DFT results

Within r2SCAN meta-GGA, Pb4MgS5 (R-3m) (at 2 GPa) is found to have a calculated direct gap Eg,dir of 0.843 eV.
Within HSE06 hybrid DFT, GaAl3PAs3 (Cm) (on the lattice of GaAl3PSb3) is found to have a calculated direct gap Eg,dir of 1.131 eV.
Within DFT (PBEsol), ZnS (P63mc) (+0.5% uniaxial deformation along [1-100]) is found to have a calculated direct gap Eg,dir of 2.073 eV. As measured, unstrained ZnS (sphalerite, F-43m) has a band gap of 3.6 eV.
Within LDA+SOC, wurtzite ZnTe (P63mc) (+0.75% biaxial strain in the (10-10) plane) is found to have a calculated direct gap Eg,dir of 0.618 eV. In experiments on ZnTe (P63mc), the band gap is 2.3 eV (nanostructure, micro-photoluminescence of single nanowires at room temperature).